When the Mg<sub>3</sub>Cu<sub>2</sub>(310) surface (space group P4<sub>1</sub>32, #213) is calculated with DFT (LDA), the work function Φ is 3.89 eV.

We ran r2SCAN+rVV10, against HSE06's band edges on interstitial H in In4SnSe4 (space group I-4) and found that its donor ionization energy ΔE<sub>D</sub> from the conduction band edge is 0.22 eV, its acceptor level above the VBM is 1.09 eV, its distance of the deepest charge transition level from the closer band edge is 0.22 eV and its H⁺ interstitial formation energy at the valence band edge is 0.57 eV.

When Ca<sub>3</sub>La<sub>2</sub>Cu<sub>6</sub> (space group R-3m, #166) is calculated with r2SCAN+rVV10, the average volume per atom is 24.9 Å³/atom.

We ran DFT (r2SCAN) on Ba<sub>5</sub>ScNb<sub>15</sub>O<sub>23</sub>F<sub>2</sub> (space group I4mm, #107) and found that its magnetization M is 0.00 μ_B/atom.

When the ordered In<sub>0.2</sub>Ga<sub>0.8</sub>Sb(530) surface (space group Cmc2<sub>1</sub>, #36) is calculated with DFT (r2SCAN), the specific surface energy is 0.46 J/m^2.

When the SrLa<sub>2</sub>O<sub>4</sub>(001) surface (space group Pnma, #62) is calculated with DFT (r2SCAN), the ionization potential is 5.32 eV.

We ran DFT (r2SCAN) on the LaSc<sub>4</sub>O<sub>6</sub>(130) surface (space group Cmcm, #63) and found that its work function Φ is 2.44 eV.

When YOCl (space group R-3m) is calculated with r2SCAN+U, at the ground state's structure, the estimated depth of the Ce³⁺ 5d level below the conduction band edge is 0.54 eV.

We ran DFT (r2SCAN) on the ordered Mg<sub>0.5</sub>Hg<sub>0.5</sub>As<sub>2</sub>(311) surface (space group F222, #22) (remark: may be polar) and found that its specific surface energy is 0.48 J/m^2.

We ran r2SCAN+rVV10 on Mg<sub>2</sub>IrGa (space group F-43m, #216) and found that its average volume per atom is 15.4 Å³/atom.

When the Sc<sub>2</sub>CrZrGe<sub>4</sub>Se<sub>12</sub>(110) surface (space group C2, #5) is calculated with r2SCAN+rVV10 (remark: perhaps lowered by a distortion), the specific surface energy is 0.34 J/m^2.

When monoclinic Cl4 Mg1 O2 U1 (space group C2/m, #12) is calculated with r2SCAN+rVV10, the magnetization M is 0.00 μ_B/atom.

When Rh<sub>2</sub>PtSn (space group R-3m, #166) is calculated with DFT (r2SCAN), the magnetization M is 0.00 μ_B/atom.

When FePt (space group P4/nmm) is calculated with DFT (r2SCAN), the formation enthalpy is -0.22 eV per atom. In the lab, FePt (P4/mmm) shows a formation enthalpy of -0.238 eV per atom (give or take 0.02).

When NaLa<sub>2</sub>FeO<sub>6</sub> (space group P2<sub>1</sub>/c, #14) (element: O, face: (1 0 1)) is calculated with r2SCAN+U, the formation energy of a surface O vacancy is 0.57 eV.

We ran r2SCAN (on a learned potential's structures, which DFT didn't relax again where its forces were small, with any size correction from that potential's own relaxations) on ordered Mg<sub>0.75</sub>Zn<sub>0.25</sub>O (space group I-43m, #217) (ion: Cu, by: interstitial, directions: 1) (remark: here with no correction for the supercell's size) and found that its copper interstitial migration energy along the most favorable pathway is 2.23 eV.

We ran DFT (r2SCAN) on RuSbTe (space group Pnma, #62) and found that its formation enthalpy is -0.17 eV per atom.

When TiW<sub>2</sub>Ga<sub>2</sub>B<sub>4</sub> (space group Immm, #71) is calculated with DFT (r2SCAN), the K<sub>0</sub> is 251 GPa.

We ran DFT (r2SCAN) on Fe6GeSi (space group P-6m2) and found that its average volume per atom is 11.8 Å³/atom.

When the Ga<sub>8</sub>Al<sub>7</sub>PbAs<sub>15</sub>S(11-1) surface (space group Cm, #8) is calculated with DFT (r2SCAN), the specific surface energy is 0.59 J/m^2.

We ran DFT (r2SCAN) on chalcopyrite MgSiP<sub>2</sub> and found that its density ρ is 2.28 g cm⁻³, its energy above the convex hull of competing phases is -76 meV/atom and its cohesive energy E<sub>c</sub> is 3.82 eV per atom. Experimentally, it has a density of 2.29 g/cm³ (chalcopyrite, from lattice constants).

We ran hybrid DFT (HSE06) on La6Bi8O21 (space group C2/m) and found that its magnetization M is 0.00 μ_B/atom.

When Lu2Be2SiO7 (space group P-421m) is calculated with G0W0 from r2SCAN (with r2SCAN's spin-orbit coupling added), the calculated G0W0+SOC direct band gap is 7.75 eV and the calculated E<sub>g</sub>,dir − E<sub>g</sub> (G0W0+SOC) is 0.10 eV.

We ran DFT (r2SCAN) on Zr<sub>3</sub>Hg<sub>2</sub>CN (space group R3m, #160) and found that its formation enthalpy is -0.96 eV per atom.

When K2In(HF2)Se2 (space group C2221) is calculated with r2SCAN+rVV10, the density ρ is 3.90 g cm⁻³ and the cohesive energy E<sub>c</sub> is 3.52 eV per atom.

When the (21-34) surface of In2O3 (space group R-3) is calculated with DFT (r2SCAN), the specific surface energy is 1.26 J/m^2.

We ran hybrid DFT (HSE06) on Mg<sub>2</sub>Be<sub>3</sub>Te<sub>5</sub> (space group P2<sub>1</sub>, #4) and found that its calculated VBM–CBM gap is 3.14 eV.

We ran DFT (r2SCAN) on SrGa<sub>2</sub>SeS<sub>3</sub> (space group Fddd, #70) and found that its effective hole mass m<sub>h</sub>* along the direction of largest mass is 2.97 m0, its energy separation to the next band at the valence band maximum is 0.03 eV, its minimum splitting between the top two valence bands near the VBM is 0.00 eV and its abs(E<sub>v</sub>↑ − E<sub>v</sub>↓) is 0.00 eV.

When the neutral Vac<sub>O</sub> defect in Ba<sub>4</sub>Pt<sub>6</sub>O<sub>19</sub> (space group I23, #197) (oxygen-rich environment) is calculated with DFT (r2SCAN), the E<sub>f</sub> is -0.70 eV.

We ran r2SCAN+rVV10 with independent particles and HSE06's gap, at long wavelengths on Cu<sub>2</sub>SiSe<sub>3</sub> (space group Cmc2<sub>1</sub>, #36) (gap: HSE06, wavelength: 589, thickness: 500) and found that its n(0) (IPA) is 2.92 and its independent-particle birefringence Δn in the long-wavelength limit is 0.140.

When In<sub>4</sub>Ga<sub>2</sub>O<sub>9</sub> (space group Cmcm, #63) is calculated with hybrid DFT (HSE06), the formation enthalpy is -1.72 eV per atom.

When MgHf<sub>2</sub>ZnAl<sub>8</sub> (space group Pmm2, #25) is calculated with DFT (r2SCAN), the magnetization M is 0.00 μ_B/atom.